Calculated properties

| Compound | Space group | Case | Functional | Remark | Result | expt. |
|---|---|---|---|---|---|---|
| ordered Ge$_{0.25}$Si$_{0.75}$ | P3m1, trigonal | under biaxial strain of +2% in the (10$\bar{1}$0) plane | LDA | without LO-TO splitting | highest Γ-point phonon frequency 482 1/cm | Ge0.25Si0.75 (diamond-type random alloy, Fd-3m): highest zone-centre phonon = 502 cm⁻¹ (film, 300 K, Raman scattering) |
| Ta$_4$MnS$_8$ | P6$_3$/mmc, hexagonal | under biaxial strain of +1.2% in the (0001) plane | CHGNet 0.3.0 (machine-learned potential) | - | elastic strain energy 2.386 meV atom⁻¹; direction-averaged in-plane stress σ$_{ip}$ (positive for tension) 1.751 GPa | - |